With PBEsol, we obtain for Ba1 La1 (P-3m1, No. 164) (fixed BaSr cell) (remark: doubtful) a bulk resistivity at room temperature of 268.1 μΩ·cm.

Calculations on Sr2Y (I4/mmm) with PBEsol yield a bulk resistivity at room temperature of 122.1 μΩ·cm.

With PBEsol, we obtain for Cu1 Ga1 Mg1 Sr1 (R3m, No. 160) a bulk resistivity at room temperature of 23.9 μΩ·cm.

Calculations on NiAs-type SnCu with r2SCAN yield a bulk resistivity at room temperature of 5.9 μΩ·cm.

With r2SCAN, we obtain for Ca1 Ni1 Ru1 Si2 (I-4m2, No. 119) (fixed CaRuPtSi2 cell) a bulk resistivity at room temperature of 16.7 μΩ·cm.

With r2SCAN, we obtain for Ag1 Cu2 In1 (Ama2, No. 40) a bulk resistivity at room temperature of 6.9 μΩ·cm.

Calculations on Ag1 Al2 Cu1 (I-4m2, No. 119) with r2SCAN yield a bulk resistivity at room temperature of 8.9 μΩ·cm.

Calculations on Ba2 Ca1 Cu1 Sr1 (P4/mmm, No. 123) (fixed Ba2SrCaAg cell) with r2SCAN yield a bulk resistivity at room temperature of 40.2 μΩ·cm.

Calculations on NbMo2Al (Ama2) (on the lattice of WMo2Al) with r2SCAN yield a bulk resistivity at room temperature of 81.2 μΩ·cm.

Calculations on Al1 Ni3 Sr1 Zn1 (P2/m, No. 10) with r2SCAN yield a bulk resistivity at room temperature of 18.7 μΩ·cm.

Calculations on Y2Ir2Cu (Immm) with PBEsol yield a bulk resistivity at room temperature of 34.5 μΩ·cm.

With PBEsol, we obtain for La1 Ru2 Sb2 (I4/mmm, No. 139) a bulk resistivity at room temperature of 37.0 μΩ·cm.

With r2SCAN, we obtain for B2 C1 Ni2 Y1 (I4/mmm, No. 139) (+2.4% (100) biaxial strain, out-of-plane dimension fixed) a bulk resistivity at room temperature of 45.5 μΩ·cm. When unstrained B2 C1 Ni2 Y1 (I4/mmm) is measured, the resistivity is 50 μΩ cm (polycrystal, 300 K, four-probe).

With PBEsol, we obtain for Au1 Sb1 Sr2 (P4/mmm, No. 123) a bulk resistivity at room temperature of 46.9 μΩ·cm.

With r2SCAN, we obtain for Cu1 Ni1 P2 Sr2 (P-6m2, No. 187) a bulk resistivity at room temperature of 22.2 μΩ·cm.

Calculations on Ru4 Sc3 V1 (P4/mmm, No. 123) with r2SCAN yield a bulk resistivity at room temperature of 6.9 μΩ·cm.

With PBEsol, we obtain for Cu1 Mg4 Si1 (I422, No. 97) a bulk resistivity at room temperature of 11.7 μΩ·cm.

Calculations on C1 N5 V2 Zr4 (P3m1, No. 156) with PBEsol (remark: doubtful) yield a bulk resistivity at room temperature of 90.9 μΩ·cm.

With r2SCAN, we obtain for C6 Ti5 Zr1 (P4/mmm, No. 123) a bulk resistivity at room temperature of 18.9 μΩ·cm.

With r2SCAN, we obtain for Ni1 Si1 Zr1 (Imma, No. 74) a bulk resistivity at room temperature of 48.2 μΩ·cm.

Calculations on BaCu2Ni (R3m) with r2SCAN yield a bulk resistivity at room temperature of 12.6 μΩ·cm.

With r2SCAN, we obtain for In2 Sc1 Zn1 (P4/mmm, No. 123) a bulk resistivity at room temperature of 10.2 μΩ·cm.

With PBEsol, we obtain for Au1 Pd3 (I4/mmm, No. 139) a bulk resistivity at room temperature of 10.0 μΩ·cm.

With PBEsol, we obtain for C2 Sc2 Ta1 (C2/c, No. 15) a bulk resistivity at room temperature of 26.7 μΩ·cm.